Calculated properties

AlAs$_5$Ga$_5$P [P3m1] (+1.5% uniaxial strain along [1-100]) was studied in HSE06@PBE, where its calculated band gap equals 1.08 eV.

AgLaSTe [P2$_1$/c] (-0.8% biaxial strain in the (010) plane) was studied in PBE0@PBE, where its calculated band gap equals 2.10 eV.

the lanthanum yttrium scandium oxide La$_2$YSc$_3$O$_9$ [P3m1] was studied in MACE-MPA-0 (machine-learned potential), where its volume equals 13.4 Å³/atom.

tetragonal K1 Li1 N2 Sn1 [P4̄m2] (+1% biaxial strain in the (100) plane, other dimensions held) was studied in PET-OMat-S (machine-learned potential), where its energy relative to the unstrained cell equals 1.326 meV/atom and its mean in-plane stress, positive in tension equals 1.177 GPa.

CaAg$_4$Cd$_2$Sn intermetallic [R-3m] was studied in PET-OMAD-S (machine-learned potential), where its volume equals 20.1 Å³/atom.

AsIn$_2$P [R3m] was studied in GFN1-xTB (tight binding), where its shear modulus (Hill average) equals 18.14 GPa, its Young's modulus (Hill average) equals 49.41 GPa, its elastic constant C11 equals 88.00 GPa, its elastic constant C12 equals 47.80 GPa, its elastic constant C13 equals 42.40 GPa and its elastic constant C33 equals 96.37 GPa.

Sr3Ti2PbO9 [P4/mmm] was studied in DFT (PBE), where its density equals 5.879 g/cm³, its mean distance to the nearest neighbour equals 2.145 Å, its lattice constant a equals 4.064 Å, its lattice constant c equals 12.14 Å and its mean distance from the Pb site to its 6 nearest neighbours equals 2.093 Å.

Within DFT (PBEsol), CNaSbTi$_2$ [P4/mmm] is found to have a volume of 16.1 Å³/atom.

Within optB88-vdW, NaPb intermetallic [P4/mmm] is found to have a density of states within about 0.2 eV of the Fermi level of 0.481 states/eV per atom and a mean Fermi velocity of 10.08 10⁵ m/s.

Al$_8$AsP$_7$ [Pmm2] (+1% uniaxial strain along [010]) was studied in MACE-MPA-0 (machine-learned potential), where its energy relative to the unstrained cell equals 0.789 meV/atom and its uniaxial stress, positive in tension equals 1.184 GPa.

Within DFT (PBEsol), the magnesium zinc oxide Mg$_3$Zn$_4$O$_7$ [Imm2] is found to have a lattice constant a of 3.234 Å, a lattice constant b of 22.52 Å, a lattice constant c of 4.546 Å, a density of 4.479 g/cm³, a mean distance to the nearest neighbour of 1.968 Å and a shortest distance from Mg to its first shell of neighbours of 1.962 Å.

Within PET-OMat-S (machine-learned potential), silver chromium disulfide (AgCrS$_2$) [R3m] (+1% uniaxial strain along [0001]) is found to have an energy relative to the unstrained cell of 0.611 meV/atom and a uniaxial stress, positive in tension of 1.074 GPa.

Heusler Co$_2$FeGe [Fm-3m] was studied in DFT (r2SCAN), where its net moment equals 1.50 μB/atom. In experiments on it, the saturation moment per atom is 1.385 μB (full-Heusler).

Within GFN1-xTB (tight binding), willemite-II silicon nitride (at 20 GPa) is found to have a volume of 9.6 Å³/atom. Experiment gives Si3N4 (P63/m) at ambient pressure a volume of 10.39 Å³/atom (150 K, diffraction).

the scandium indium nitride ScInN$_2$ [P3m1] (at 5 GPa) was studied in PET-OMat-S (machine-learned potential), where its bulk modulus equals 147 GPa.

Within DFT (r2SCAN), fluorite-type nickel disilicide (+1.5% biaxial strain in the (001) plane, other dimensions held) is found to have a density of states within about 0.2 eV of the Fermi level of 0.276 states/eV per atom, a mean Fermi velocity of 6.897 10⁵ m/s, an energy relative to the unstrained cell of 5.913 meV/atom and a mean in-plane stress, positive in tension of 4.645 GPa.

cesium oxide (Cs$_2$O) [R-3m] (-1% biaxial strain in the (0001) plane) was studied in DFT-LDA, where its energy relative to the unstrained cell equals 0.716 meV/atom and its mean in-plane stress, positive in tension equals -0.397 GPa.

Within DFT-LDA, Al3InN4 [Pm-3m] (at 6 GPa) is found to have a mean electron mass of 0.36 m_e.

Ta3NbWMo3 [Cmm2] (+0.5% biaxial strain in the (001) plane) was studied in AM05, where its density of states within about 0.2 eV of the Fermi level equals 0.665 states/eV per atom, its energy relative to the unstrained cell equals 0.808 meV/atom and its mean in-plane stress, positive in tension equals 1.714 GPa.

An atomically thin sheet of molybdenum diselenide (MoSe$_2$) (-1.2% uniaxial strain in its plane, at right angles to a shortest lattice vector) was studied in DFT-LDA, where its electron affinity equals 3.76 eV.

Within DFT (PBE), the rubidium nickel telluride Rb$_2$NiTe$_2$ [Immm] (+2% uniaxial strain along [010]) is found to have a lowest optical phonon at the zone centre (negative if imaginary) of 37.16 cm⁻¹.

Within DFT (PBEsol), CoAgCu [P3m1] is found to have an energy of formation of 0.29 eV/atom.

the lanthanum yttrium chromium oxide LaYCr$_2$O$_6$ [R3] (at 7.5 GPa) was studied in DFT (PBE), where its change in volume equals -4.299 %.

Within DFT (PBEsol), CdSeTeZn [R3m] is found to have a mean electron mass of 0.07 m_e.